First-principles data

[HSE] TiZnN₂ (I4₁/amd): volume per atom = 9.8 Å³/atom
[r²SCAN] Mg2HgS2Te (I-4m2): hole eff. mass (directional harmonic avg.) = 0.731 m_e
[SevenNet-0 (machine-learned potential)] Au₂Cu₂AgPd₃ (R3m): formation energy per atom = -0.04 eV atom⁻¹
[HSE06+D3(BJ)] C₁₀H₈Cl₂CuI₂N₂ (P1̄), uniaxially strained by +1.5% along [100] (remark: doubtful): me* = 2.96 m_e
[GGA-PBEsol] Al2GeS (I-42d), at 6 GPa: volume per atom = 20.3 Å³/atom
[rVV10] C₁₄H₄S₁₂ (P1̄): volume per atom = 15.2 Å³/atom; vs experiment: volume 15.67 Å³/atom (292 K, diffraction)
[GGA-PBEsol] Ag₃NiCo₃Ru (P1), P1 chemical order, 40% hetero-pairs: magnetic moment per atom = 0.75 μB per atom
[revM11] Bi₂Na₂O₂SSe (P4mm): calculated band-gap energy = 6.24 eV